| Crystal | Symmetry | System | Method | Remark | Result | measured |
|---|---|---|---|---|---|---|
| As₂Te₅ | C2/m, No. 12 | - | optB86b-vdW | - | density of states within about 0.2 eV of the Fermi energy 0.111 states/eV per atom | - |
| LaInF₄ | C2/c, No. 15 | - | PBEsol | - | GH 9.73 GPa; Hill-averaged Young's modulus 21.39 GPa; Poisson's ratio (Voigt–Reuss–Hill average) 0.100; isotropic aggregate VP 2.240 km s⁻¹; shear sound speed (polycrystalline) 1.494 km s⁻¹ | - |
| Cu₂AlGaCl₈ | C2, No. 5 | - | PET-OMat-S (machine-learned potential) | - | enthalpy of formation -1.23 eV atom⁻¹ | - |
| Ta₂MoIr | Fm3̄m, No. 225 | on the lattice of Ta2NbIr | r2SCAN | without LO-TO splitting | top zone-centre optical mode 224 cm^-1 | - |
| TaMoSSe₃ | P3m1, No. 156 | - | r2SCAN+D3(BJ) | - | density of states within about 0.2 eV of the Fermi energy 0.408 states/eV per atom | - |
| Cu2InGaTe2Se2 | P1 | - | PET-OMAD-S (machine-learned potential) | without LO-TO splitting | top zone-centre optical mode 219 cm^-1 | - |
| Li₄OBrI | I4mm, No. 107 | - | HSE06 | - | ρ 3.483 g/cm3; mean NN distance 2.173 Å; a 3.976 Å; c-axis lattice parameter 15.12 Å; average distance from the Li site to its first coordination shell 1.946 Å | - |
| ZnCd₄SSeTe₃ | Cm, No. 8 | on the lattice of Mg4ZnSSeTe3 | PBEsol | without LO-TO splitting | top zone-centre optical mode 275 cm^-1 | - |
| CsNaSeF₆ | P312, No. 149 | - | r2SCAN | - | total (electronic + ionic) dielectric constant 12.2 | - |
| MgY2HfO6 | R-3 | - | TASK | - | hole effective mass (harmonic mean over directions) 1.163 m0 | - |
| MgCdZnSe3 | Cm | - | PBEsol | doubtful | ⟨ε∞⟩ 6.445; average κL at room temperature 5.977 W/(m·K); κl,avg (300 K, no isotope scattering) 6.135 W/(m·K); n_avg (long-wavelength limit, mean over directions) 2.539 | - |
| CaCrBr5Cl | P1 | - | r2SCANh | - | calculated electronic band gap 0.53 eV | - |
| PbGe₉ | Cm, No. 8 | - | r2SCAN | - | lowest q = 0 optical phonon frequency ν_opt (minus sign if imaginary) 39.90 cm^-1 | - |
| Be₄Zn₂S₃Se₃ | P3m1, No. 156 | - | HSE06 | - | average volume per atom 17.6 Å^3/atom | - |
| Ti₄WCu₃ | P4/mmm, No. 123 | on the lattice of Ti4WZn3 | PBEsol | - | net spin moment 0.23 μB/atom | - |
| Mo₃WIr₂Cu₂ | C222, No. 21 | - | RPA@r2SCAN | - | enthalpy of formation 0.10 eV atom⁻¹ | - |
| Te₂As₂S | R3̄m, No. 166 | at 4 GPa | r2SCAN+D3(BJ) | - | lowest q = 0 optical phonon frequency ν_opt (minus sign if imaginary) 55.91 cm^-1; average κL at room temperature 2.572 W/(m·K); lattice thermal conductivity perpendicular to the c axis at room temperature 3.172 W/(m·K); κL,c(300 K) 1.373 W/(m·K); κl,avg (300 K, no isotope scattering) 2.582 W/(m·K) | - |
| V₄CN₃ | P2/m, No. 10 | - | HSE06 | - | enthalpy of formation -0.98 eV atom⁻¹ | - |
| Co₂Pt₃Cu | P4/mmm, No. 123 | - | optB88-vdW | - | density of states within about 0.4 eV of the Fermi energy 1.031 states/eV per atom; near-EF spin polarization -45.27 %; largest atomic spin magnetic moment 1.867 μB | - |
| Cd₃Zn₅S₆Se₂ | P3m1, No. 156 | - | Stillinger-Weber (force field) | - | GH 35.34 GPa; Hill-averaged Young's modulus 92.11 GPa; single-crystal elastic constant C11 128.8 GPa; single-crystal elastic constant C12 53.46 GPa; single-crystal elastic constant C13 51.09 GPa; single-crystal elastic constant C33 133.5 GPa | - |
| cadmium telluride (CdTe) | Cmc2₁, No. 36 | - | PBEsol | - | K0 41 GPa | CdTe (cubic, F-43m): bulk modulus = 42.4 GPa (298 K) |
| CsRbF₂ | P4/mmm, No. 123 | - | r2SCAN | - | ρ 4.891 g/cm3; mean NN distance 3.023 Å; a 3.523 Å; c-axis lattice parameter 7.015 Å; average distance from the F site to its 14 nearest neighbors 3.249 Å | - |
| platinum(II) sulfide (PtS) | P4₂/mmc, No. 131 | +2% uniaxial strain along [100] | PBEsol | - | calculated Eg^dir 0.471 eV | unstrained PtS (P42/mmc): optical gap = 0.8 eV (300 K, direct) |
| AgAlGeSeS₃ | P1, No. 1 | - | PBEsol | - | ⟨ε∞⟩ 7.233; n_avg (long-wavelength limit, mean over directions) 2.689 | - |
| SrGeP2O8 | C2/m | +0.5% uniaxial strain along [010] | r2SCAN | without LO-TO splitting | top zone-centre optical mode 1207 cm^-1 | - |
| cadmium diphosphide (CdP₂) | Pna2₁, No. 33 | - | M06-SX | - | calculated Eg^dir 2.501 eV | CdP2 (P43212): band gap = 2.02 eV (single crystal, 293 K) |
| CsRb₂MgI₅ | Immm, No. 71 | - | r2SCAN+D3(BJ)-ATM | - | enthalpy of formation -1.76 eV atom⁻¹ | - |
| brookite titanium dioxide | - | - | M05-2X | - | calculated electronic band gap 7.36 eV | band gap = 3.0 eV (brookite) |
| VTa₄NbC₆ | P3̄m1, No. 164 | - | MS-PBEl | - | density of states within about 0.4 eV of the Fermi energy 0.359 states/eV per atom | - |
| Rh₁₀ZnCd | I4/mmm, No. 139 | - | HSE06 | - | average volume per atom 14.0 Å^3/atom | - |
| CuAuAl₂S₄ | I4̄, No. 82 | - | PBEsol | - | average volume per atom 19.2 Å^3/atom | - |
| NaCl-type tin selenide | - | - | r2SCAN | - | average volume per atom 27.3 Å^3/atom | volume = 27.27 Å³/atom (diffraction) |